Crystal & Space group & System & Functional & Result & measured \\
\hline
AgZn2GaTe4 & I-42m & - & SG4 & CBM effective mass 0.07 m_0 & - \\
vanadium diboride & R$\bar{3}$m & - & HSE & electronic density of states near the Fermi level (within about 0.2 eV) 0.129 states/eV per atom & - \\
alpha-copper indium diselenide & - & +0.8% uniaxial strain along [110] & PET-MAD-S 1.6 (machine-learned potential) & cell volume per atom 24.6 Å3/atom & unstrained CuInSe2 (I-42d): volume = 24.30 Å³/atom (293 K, diffraction) \\
Al$_3$CHf$_6$N$_2$ & C2/m & - & GGA-PBEsol & compression modulus 154 GPa & - \\